r²SCAN+rVV10 gives AgCd2InSe4 in Cm a modulus of elasticity in shear of 13 GPa and a Young's modulus of 36 GPa.
r²SCAN+rVV10 predicts that Bi$_4$Te$_5$S in Cm, no. 8 has a modulus of elasticity in shear of 18 GPa and a Young's modulus of 45 GPa.
r²SCAN+rVV10 gives ZnIn$_2$SnO$_6$ in R3, no. 146 a modulus of elasticity in shear of 71 GPa and a Young's modulus of 188 GPa.
r²SCAN+U predicts that Zr$_{15}$VO$_{32}$ in P1, no. 1 has a modulus of elasticity in shear of 87 GPa and a Young's modulus of 228 GPa.
r²SCAN gives marcasite-type RuAs2 in Pnnm a modulus of elasticity in shear of 119 GPa and a Young's modulus of 288 GPa.
r²SCAN predicts that Gd$_3$In$_5$O$_{12}$ in Ia$\bar{3}$d, no. 230 has a modulus of elasticity in shear of 57 GPa and a Young's modulus of 150 GPa.
r²SCAN predicts that Sc$_2$Zr$_3$N$_4$ in C2/m, no. 12 has a modulus of elasticity in shear of 131 GPa and a Young's modulus of 322 GPa.
r²SCAN+rVV10 predicts that CaCdSeS in P3m1, no. 156 has a modulus of elasticity in shear of 11 GPa and a Young's modulus of 31 GPa.
r²SCAN predicts that LiMgIrSn in F$\bar{4}$3m, no. 216 has a modulus of elasticity in shear of 50 GPa and a Young's modulus of 130 GPa.
r²SCAN gives scandium monosilicide (ScSi) in Pnma, no. 62 a modulus of elasticity in shear of 80 GPa and a Young's modulus of 193 GPa.
r²SCAN+rVV10 predicts that Na$_2$MgSn$_2$S$_6$ in C2/m, no. 12 has a modulus of elasticity in shear of 29 GPa and a Young's modulus of 70 GPa.
GGA-PBEsol predicts that C49 hafnium disilicide has a modulus of elasticity in shear of 102 GPa and a Young's modulus of 247 GPa.
r²SCAN+U gives cobalt(II) fluoride (CoF$_2$) in P4$_2$/mnm, no. 136 a modulus of elasticity in shear of 31 GPa and a Young's modulus of 86 GPa. As measured, it has a shear modulus of 39.2 GPa (single crystal, Voigt-Reuss-Hill average of measured single-crystal constants).
r²SCAN+rVV10 predicts that Mg$_3$In$_2$S$_6$ in R3, no. 146 has a modulus of elasticity in shear of 17 GPa and a Young's modulus of 44 GPa.
GGA-PBEsol predicts that Hf$_2$RuAl$_3$ in P6$_3$/mmc, no. 194 has a modulus of elasticity in shear of 93 GPa and a Young's modulus of 232 GPa.
r²SCAN predicts that ScHf$_3$N$_4$ in Cmmm, no. 65 has a modulus of elasticity in shear of 181 GPa and a Young's modulus of 442 GPa.